Calculated properties

crystal, space group, system, method, remark, result, observed
ordered Sn1.5Ge0.5SiN4, Pm, -, GLLB-SC, doubtful, hole mass (harmonic mean over directions) 1.944 m_e, -
Hf3N4, I-43d, -, HSE06@PBE, -, calculated band gap 2.99 eV, "Hf3N4 (cubic (c-Hf3N4), I-43d): band gap 1.8 eV"
CePbGa2O6, R32, -1.5% uniaxial strain along [0001], MACE-MPA-0 (machine-learned potential), -, "energy relative to the unstrained cell 1.850 meV/atom; uniaxial stress, positive in tension -3.256 GPa", -
FeSbI, Pmn21, -, PBE, -, hole mass (harmonic mean over directions) 1.010 m_e, -
Cu2TiWO6, R3, -, PET-OMAD-S (machine-learned potential), doubtful, elastic constant C44 71.42 GPa; Poisson's ratio (Hill average) 0.368; longitudinal speed of sound in a polycrystal 6.439 km/s; transverse speed of sound in a polycrystal 2.941 km/s; elastic Debye temperature 453.8 K, -
wurtzite AlSb, P63mc, +2.25% biaxial strain in the (0001) plane, GW (G0W0 from PBE), -, calculated band gap 1.25 eV, "unstrained AlSb (zincblende, F-43m): band gap 1.6 eV (0 K)"
WGe2, I4/mmm, -, PBE, -, volume 15.5 Å³/atom, -
Mg3MnO4, Pm-3m, +2% biaxial strain in the (001) plane, PBEsol, -, magnetic moment 0.00 μB/atom, -
Mg2SO, P4/mmm, +0.5% biaxial strain in the (001) plane, BLYP, -, "energy relative to the unstrained cell 0.422 meV/atom; mean in-plane stress, positive in tension 0.918 GPa", -
Mg3ZnO4, Cm, -, PBE, -, volume 12.2 Å³/atom, -
zinc-blende GaP, -, -, PBE+D3(BJ), -, volume 20.4 Å³/atom, volume 20.24 Å³/atom (diffraction)
polar orthorhombic ZrO2, -, -0.5% biaxial strain in the (001) plane, CHGNet 0.3.0 (machine-learned potential), -, "energy relative to the unstrained cell 0.532 meV/atom; mean in-plane stress, positive in tension -1.470 GPa", -
Ti3TaSi8, C222, -, optB86b-vdW, -, density of states within about 0.4 eV of the Fermi level 0.288 states/eV per atom, -
rock-salt PbSe, Fm-3m, -, PBEsol, -, volume 28.3 Å³/atom, "volume 28.45 Å³/atom (120 K, diffraction)"
wurtzite MgTe, -, -, PBEsol, -, lattice constant a 4.559 Å; lattice constant c 7.408 Å; density 3.784 g/cm³; mean distance to the nearest neighbour 2.786 Å, "a = 4.529 Å (wurtzite), density 3.86 g/cm³ (wurtzite, calculated (X-ray) density)"
VSi5C6, P3m1, -, PBE, -, density of states within about 0.4 eV of the Fermi level 0.172 states/eV per atom; spin polarisation near the Fermi level 30.81 %; largest spin moment on one atom 0.532 μB, -